{"compound": "Cd7MgSeTe7", "space_group": "No. 25", "method": "HSE", "computed VBM–CBM gap [eV]": 1.61}
{"compound": "Cd5MgSe6", "space_group": "No. 21", "method": "TASK", "computed VBM–CBM gap [eV]": 2.35}
{"compound": "B2SbAs", "space_group": "Cm", "system": "+1% uniaxial strain along [100]", "method": "GGA-PBEsol", "computed VBM–CBM gap [eV]": 0.51}
{"compound": "BiOF", "space_group": "R-3m", "system": "+3% shear strain between [1-100] and [0001]", "method": "PBEsol+D3", "computed VBM–CBM gap [eV]": 2.69, "measured": "unstrained BiOF (P4/nmm): band gap 3.64 eV (optical gap)"}
{"compound": "MgSb4", "space_group": "No. 14", "method": "GGA-PBEsol", "computed VBM–CBM gap [eV]": 0.00}
{"compound": "F4Nb3O8V", "space_group": "No. 25", "system": "in the TaNb3O8F4 lattice", "method": "GW (G₀W₀@r²SCAN)", "computed VBM–CBM gap [eV]": 3.05}
{"compound": "Ge3NiS2Te2", "space_group": "No. 166", "method": "r²SCAN", "computed VBM–CBM gap [eV]": 0.00}
{"compound": "AuBa", "space_group": "No. 221", "method": "N12-SX", "computed VBM–CBM gap [eV]": 0.00}
{"compound": "TiP-type AsHf", "method": "mBEEF", "computed VBM–CBM gap [eV]": 0.00}
{"compound": "Ga3N7PSc5", "space_group": "No. 156", "system": "in the Ga3Al5N7P lattice", "method": "LAK", "computed VBM–CBM gap [eV]": 0.40}
{"compound": "W4CuAgGa2", "space_group": "Pm", "system": "-1.5% biaxial strain in the (001) plane", "method": "optPBE-vdW", "computed VBM–CBM gap [eV]": 0.00}
{"compound": "Co2FeGa2Ir2Zn", "space_group": "No. 42", "method": "HSE", "computed VBM–CBM gap [eV]": 0.00}
{"compound": "Ba4CdLi3Pd4Zn4", "space_group": "No. 160", "method": "GGA-PBEsol", "computed VBM–CBM gap [eV]": 0.00}
{"compound": "MgMo2N4Zn", "space_group": "No. 164", "system": "-1.2% strain applied along the [0001] axis", "method": "r²SCAN+rVV10", "computed VBM–CBM gap [eV]": 0.92}
{"compound": "tetragonal hafnium oxide", "system": "under +1.5% shear between [001] and [110]", "method": "r²SCAN0", "computed VBM–CBM gap [eV]": 7.50, "measured": "unstrained HfO2 (monoclinic, P21/c): band gap 6.0 eV (approximate)"}
{"compound": "KMgCl3", "space_group": "Pm-3m", "method": "HSE03", "computed VBM–CBM gap [eV]": 5.54}